RbCsAu4P2 [I-4m2, tetragonal] by r²SCAN -> unit-cell parameter a 6.105 angstrom, c-axis lattice parameter 14.14 angstrom, density 6.731 g cm⁻³, mean NN distance 2.710 angstrom, mean nearest-neighbour (NN) distance of gold for a coordination number of 2 2.335 angstrom
CaO2 [Pa-3, cubic] by r²SCAN -> density 2.994 g cm⁻³, mean NN distance 1.788 angstrom, unit-cell parameter a 5.428 angstrom, ⟨d⟩ from the Ca site to its 6 NNs 2.361 angstrom; vs measured: CaO2 (I4/mmm): density 3.23 g/cm³
Ba3Mg5Ge4 [P-43m, cubic] by GGA-PBEsol -> theoretical Eg 0.0 eV
Ca2ZnTe2S [Immm, orthorhombic] by GGA-PBEsol -> orientationally averaged effective hole mass (harmonic average) 0.453 m0, polycrystalline shear modulus in the Voigt-Reuss-Hill approximation 20.22 GPa, Young's modulus E in the Hill approximation 53.10 GPa, Poisson's ratio (Voigt–Reuss–Hill average) 0.313, isotropic aggregate VP 4.033 km s⁻¹
N [P-1], at 2 GPa by PET-MAD-S 1.6+D3(BJ) (machine-learned potential) (remark: doubtful: it relaxed to a cell whose proportions differ from the given one's by over 8%) -> cell volume per atom 16 Å³ per atom
NaLiHgF6 [P312, trigonal] by DFT-LDA (remark: without LO-TO splitting) -> top zone-centre optical mode 459 cm⁻¹
MgGa2GeN4 [I-42m, tetragonal] by PET-OMat-S (machine-learned potential) -> polycrystalline shear modulus in the Voigt-Reuss-Hill approximation 93.90 GPa, Young's modulus E in the Hill approximation 234.3 GPa, elastic stiffness constant C11 238.8 GPa, elastic stiffness constant C12 108.5 GPa, elastic stiffness constant C13 120.9 GPa, elastic stiffness constant C33 216.4 GPa
In3Ga2AsSb4 [R3m, rhombohedral], -0.75% [0001] uniaxial strain by HISS+SOC -> cell volume per atom 30 Å³ per atom
BiScSeTe2 [R-3m, rhombohedral] by r2SCAN+rVV10 -> theoretical Eg 1.0 eV
Gd2Si2O7 [C2/m], +1.5% biaxial strain in the (100) plane by MACE-MPA-0 (machine-learned potential) -> cell volume per atom 14 Å³ per atom; vs measured: unstrained Gd2Si2O7 (P-1): volume 12.29 Å³/atom (diffraction)
AgSc2Au [Fm-3m, cubic] by r²SCAN -> density 8.382 g cm⁻³, mean NN distance 2.939 angstrom, unit-cell parameter a 6.788 angstrom, ⟨d⟩ from the Ag site to its 8 NNs 2.939 angstrom
Ga2Al2P3Sb [C2, monoclinic] by SG4 -> theoretical minimum direct band gap 0.928 eV
SrMn2C2 [I4/mmm] by GGA-PBEsol (remark: doubtful: it relaxed to a cell whose proportions differ from the given one's by over 8%) -> density of states N(E) averaged over approximately EF ± 0.2 eV 0.703 states/eV per atom, spin polarization near the Fermi level -10.31 %, polycrystalline shear modulus in the Voigt-Reuss-Hill approximation 66.65 GPa, Young's modulus E in the Hill approximation 167.6 GPa, elastic stiffness constant C11 290.0 GPa, elastic stiffness constant C12 67.91 GPa
Hf4CO3 [P4/mmm, tetragonal], at the lattice parameters of Hf4CN3 by HSE -> density of states N(E) averaged over approximately EF ± 0.2 eV 0.346 states/eV per atom
Cu2ZnSnSeTe3 [Cm], +3% biaxial strain in the (001) plane by HSE -> E_strain 9.636 meV/atom, mean biaxial stress (tension positive) 1.811 GPa
CuCdGaS3 [Cm, monoclinic] by HSE (remark: doubtful) -> orientationally averaged effective hole mass (harmonic average) 0.469 m0
YAl2N3 [Cmc21, orthorhombic] by r²SCAN -> lowest zone-center optical phonon frequency (negative if imaginary) 150.5 cm⁻¹, lattice thermal conductivity at 300 K, averaged over x, y and z 18.48 W/(m·K), Tr(κL)/3 at 300 K with zero isotopic mass variance 18.49 W/(m·K)
TiMoS4 [Pm, monoclinic] by SCAN -> theoretical Eg 0.0 eV
CsRbLi4Cl6 [C2/m] by GGA-PBEsol -> conduction-band effective mass 0.43 m0
Co2Cu5Ni [P2/m, monoclinic] by EAM (force field) -> polycrystalline shear modulus in the Voigt-Reuss-Hill approximation 61.05 GPa, Young's modulus E in the Hill approximation 158.4 GPa, maximum phonon frequency at Γ (simulation cell) 296.9 cm⁻¹, CoNi3–CoCu3 mixing energy (R-3m endmembers as reference) 10.31 meV/atom, Poisson's ratio (Voigt–Reuss–Hill average) 0.298, isotropic aggregate VP 4.880 km s⁻¹
Al2RuCu [Fm-3m, cubic] by BEEF-vdW -> cell volume per atom 14 Å³ per atom
ZrNbBi [I4/mmm, tetragonal] by GGA-PBEsol -> theoretical Eg 0.0 eV
Au3SF2 [Immm, orthorhombic] by HSE06+D3(BJ) -> lowest zone-center optical phonon frequency (negative if imaginary) -82.79 cm⁻¹
HgZn3S3Se [R3m, rhombohedral] by PBEsol+D3(BJ) -> theoretical minimum direct band gap 0.770 eV
In4Al2PSb5 [P3m1], -1.5% biaxial strain in the (0001) plane by r²SCAN -> unit-cell parameter a 4.385 angstrom, c-axis lattice parameter 22.27 angstrom, density 5.164 g cm⁻³, mean NN distance 2.688 angstrom, min. In–1NN distance 2.568 angstrom, d_max from In to its first coordination shell 2.832 angstrom
Ga7PSb6 [I-4m2, tetragonal] by GGA-PBEsol -> formation energy from the elements -0.1 eV atom⁻¹
Na2PbZnF6 [Fm-3m] by DD-r2SCANH -> theoretical Eg 7.0 eV
Nb3IrNi2 [P4/mmm, tetragonal] by optB88-vdW -> theoretical Eg 0.0 eV
AuCuInGaTe2Se2 [P1, triclinic] by r²SCAN -> cell volume per atom 27 Å³ per atom
MgHfIrRh [F-43m, cubic] by SevenNet-l3i5 (machine-learned potential) -> isotropic aggregate VP 4.245 km s⁻¹, transverse sound velocity vt of the polycrystalline aggregate 1.839 km s⁻¹, θD from the mean sound velocity 244.1 K
InGa4P2As3 [R3m, rhombohedral], under 3 GPa pressure by GGA-PBEsol (remark: without LO-TO splitting) -> top zone-centre optical mode 384 cm⁻¹
Ru2Co2PtNi [P4/mmm, tetragonal] by DFT-LDA -> density of states N(E) averaged over approximately EF ± 0.2 eV 1.766 states/eV per atom, spin polarization near the Fermi level -34.42 %, maximum spin magnetic moment on a single atom 1.384 Bohr magnetons